{"compound": "MgGa2Se4", "space_group": "I-4", "method": "DFT-HSE06", "calculated lowest direct bandgap [eV]": 2.91, "measured": "band gap 2.96 eV (defect chalcopyrite-like, tetragonal, powder, 300 K, UV-Vis-NIR diffuse reflectance)"}
{"compound": "calcium borohydride", "space_group": "P4_12_12, no. 92", "method": "DFT-HSE06", "calculated lowest direct bandgap [eV]": 7.67, "D_calc [g/cc]": 0.88, "E_compound − E_competing phases [meV per atom]": 12, "measured": "Ca(BH4)2 (phase not stated): density 1.069 g/cm³"}
{"compound": "AsFe2LiO6", "space_group": "Pmn2_1, no. 31", "method": "r2SCAN+U", "calculated lowest direct bandgap [eV]": 2.74}
{"compound": "Cs2F6Th", "space_group": "Fm-3m, no. 225", "method": "DFT-HSE06", "calculated lowest direct bandgap [eV]": 8.46}